When Pt₂SnS₆ (P3̄m1, trigonal) ((0001) plane strained biaxially by +1%) is calculated with HSE, the calculated direct band gap is 1.641 eV.
Measurements on ZnS0.4Se0.6 (alloy, F-43m) find a band gap of 2.83 eV (film, optical transmittance). When ordered ZnS₀.₄Se₀.₆ (I4̄m2, tetragonal) is calculated with HSE, the calculated direct band gap is 2.559 eV.
As measured, In2Ge2O7 (C2/m) at ambient pressure has a band gap of 4.43 eV. When In₂Ge₂O₇ (Fd3̄m, cubic) (at p = 4 GPa) is calculated with HSE06@PBE, the calculated direct band gap is 3.230 eV.
We ran PBE+D3(BJ) on ordered ZrS₀.₂Se₁.₈ (P3m1, trigonal) (in the unit cell of Sn₅SSe₉) and found that its calculated direct band gap is 0.688 eV.